DFT results

SrCuGe (space group P63/mmc), (11-20) plane strained biaxially by -0.8% | PET-MAD-S 1.6 (machine-learned potential) | mean atomic volume: 23.0 Å³ per atom
Mn3AuN (space group Pm-3m) | DFT (r2SCAN) (remark: not the ground state) | mean atomic volume: 13.0 Å³ per atom
BaSrGa2Al2 (space group P4mm) | HSE12 | mean atomic volume: 26.6 Å³ per atom
Rb4I3BrF4 (space group Amm2) | DFT-PBEsol | mean atomic volume: 28.8 Å³ per atom
BaPt2Cu4 (space group I4/mmm) | HSE03 | mean atomic volume: 16.6 Å³ per atom
KBiS2 (space group R3m) | hybrid DFT (HSE06) | mean atomic volume: 27.4 Å³ per atom [measured: KBiS2 (R-3m): volume 27.18 Å³/atom (293 K, diffraction)]
GaAl2N3 (space group Imm2), at p = 6 GPa | PET-MAD-S 1.6 (machine-learned potential) | mean atomic volume: 10.4 Å³ per atom
SrCO3 (space group R3m), -1% uniaxial strain along [1-100] | PBEsol+D3(BJ) | mean atomic volume: 12.0 Å³ per atom [measured: unstrained SrCO3 (Pnma): volume 12.95 Å³/atom (diffraction)]
RbZnGaBr6 (space group P312) | DFT (r2SCAN) | mean atomic volume: 33.4 Å³ per atom
PbGe8Si3 (space group P3m1) | WC | mean atomic volume: 23.4 Å³ per atom
Sc4RuCo (space group I422) | HSE03 | mean atomic volume: 19.2 Å³ per atom
MgRh5 (space group R32), (0001) plane strained biaxially by +2.4% | PET-OMat-S (machine-learned potential) | mean atomic volume: 14.8 Å³ per atom
CaYPt4Zn2 (space group P-6m2) | DFT-PBEsol | mean atomic volume: 18.3 Å³ per atom
ordered Si0.5Sn0.5 (space group P63mc), (0001) plane strained biaxially by -1% | DFT-PBEsol | mean atomic volume: 26.5 Å³ per atom
NbRuIrCo (space group Pmmm), -1.6% biaxial strain in the (001) plane | DFT (r2SCAN) | mean atomic volume: 13.5 Å³ per atom
CH5NO2 (space group Pc), at 3 GPa | PBEsol+D3(BJ) | mean atomic volume: 7.4 Å³ per atom